Simulation summary

L12 LaSn3 (Pm-3m) by DFT-PBEsol → atomic volume 26 Å³/atom; vs observed: volume = 27.34 Å³/atom (diffraction)